Within r2SCAN+rVV10, In4C2Ge [R3m, no. 160] (at 8 GPa) is found to have a volume per atom of 18 Å^3/atom.

Experiment gives Rb2NaFeF6 (Fm-3m) a volume of 15.15 Å³/atom (293 K, diffraction). Within BLYP, elpasolite Rb2NaFeF6 is found to have a volume per atom of 16 Å^3/atom.

Within PBEsol, Cd2Al3GaS8 [C2, no. 5] ((010)-plane biaxial strain: +1.5%) is found to have a volume per atom of 22 Å^3/atom.

Within PET-OMAD-S+D3(BJ) (machine-learned potential), Sc3Al2N5 [R-3m, no. 166] is found to have a volume per atom of 10 Å^3/atom.

W2SeTe3 [P-6m2] (P3m1 order with 15% unlike pairs) was studied in r2SCAN+rVV10, where its volume per atom equals 24 Å^3/atom.

Within MACE-MPA-0 (machine-learned potential), RuTi2 [Fm-3m, no. 225] is found to have a volume per atom of 18 Å^3/atom.

Within PBEsol, TaNb3P4 [P3m1, no. 156] is found to have a volume per atom of 19 Å^3/atom.

Ti5Nb [Pmm2, no. 25] was studied in PBEsol, where its volume per atom equals 17 Å^3/atom.

TiNbO4 [Cmmm, no. 65] ((100)-plane biaxial strain: -3%) was studied in optB88-vdW+U, where its volume per atom equals 11 Å^3/atom.

Within PBEsol, IrCu2Al3 [Fmm2, no. 42] is found to have a volume per atom of 14 Å^3/atom.

SnSi4C5 [I-4m2, no. 119] was studied in PET-OMAD-S (machine-learned potential), where its volume per atom equals 11 Å^3/atom.

Experiment gives unstrained ZnO (P63mc) a volume of 11.80 Å³/atom (diffraction). Within Tersoff (force field), B3 ZnO (-1.5% axial strain in the [111] direction) is found to have a volume per atom of 12 Å^3/atom.

LaSc2S4Br [P4/mmm, no. 123] was studied in PBE, where its volume per atom equals 30 Å^3/atom.

Within PBEsol, CaSrHf2O6 [Amm2] is found to have a volume per atom of 13 Å^3/atom.

Fe3Co2Pt [Imma] (+0.5% biaxial strain in the (001) plane) was studied in PBE, where its volume per atom equals 12 Å^3/atom.

PtIrNi2Si4 [Pm, no. 6] was studied in vdW-DF2, where its volume per atom equals 15 Å^3/atom.

InGa3O6 [R3, no. 146] ((0001)-plane biaxial strain: +2.4%) was studied in PET-OMat-S (machine-learned potential), where its volume per atom equals 11 Å^3/atom.

Within PET-OMat-S (machine-learned potential), NiAs-type AlP [P63/mmc] (+0.5% biaxial strain in the (0001) plane) is found to have a volume per atom of 16 Å^3/atom.

Measurements on SrCaSn (Pnma) find a volume of 35.12 Å³/atom (diffraction). Within PET-OMAD-S (machine-learned potential), SrCaSn [Pnma, no. 62] is found to have a volume per atom of 34 Å^3/atom.

As measured, unstrained GeO2 (P3121) has a volume of 13.54 Å³/atom (298 K, diffraction). hexagonal GeO2 ((10-10)-plane biaxial strain: -2%) was studied in PET-OMat-S (machine-learned potential), where its volume per atom equals 14 Å^3/atom.

Within r2SCAN, Ti4NbN5 [I4/m, no. 87] ((001)-plane biaxial strain: +1.5%) is found to have a volume per atom of 10 Å^3/atom.

Experimentally, C (Fd-3m) at ambient pressure has a volume of 5.67 Å³/atom (diffraction). C [R-3] (at 2.5 GPa) was studied in PBE, where its volume per atom equals 6 Å^3/atom.

In the lab, PbHfO3 (Pbam) shows a volume of 14.10 Å³/atom (100 K, diffraction). Within MACE-MPA-0 (machine-learned potential), cubic PbHfO3 (starting symmetry: Pmmm) is found to have a volume per atom of 14 Å^3/atom.

Ga4PAs3 [R3m, no. 160] was studied in GFN1-xTB (tight binding), where its volume per atom equals 24 Å^3/atom.

Within PBE+U, CsNa2FeO3 [Pmmn] is found to have a volume per atom of 18 Å^3/atom.

Measurements on SbFeO2F2 (C2/c) at ambient pressure find a volume of 13.15 Å³/atom (293 K, diffraction). Within PBEsol, SbFeO2F2 [C2/c, no. 15] (at 4 GPa) is found to have a volume per atom of 12 Å^3/atom.

AlHf2VO8 [I-4, no. 82] was studied in PET-MAD-S 1.6 (machine-learned potential), where its volume per atom equals 10 Å^3/atom.

LiCu2 [P6/mmm, no. 191] was studied in PBE+D3(BJ), where its volume per atom equals 12 Å^3/atom.

Experiment gives unstrained SiO2 (P3221) a volume of 12.57 Å³/atom (diffraction). alpha-quartz SiO2 [P3_221, no. 154] ((0001)-plane biaxial strain: +1%) was studied in BKS (force field), where its volume per atom equals 13 Å^3/atom.

TbV6Ge6 [P6/mmm, no. 191] was studied in PBE, where its volume per atom equals 16 Å^3/atom.

Au2ZnSiSe4 [I-4, no. 82] was studied in r2SCAN, where its volume per atom equals 24 Å^3/atom.

Within PBE, BeMg3Hg3S7 [R3m, no. 160] is found to have a volume per atom of 24 Å^3/atom.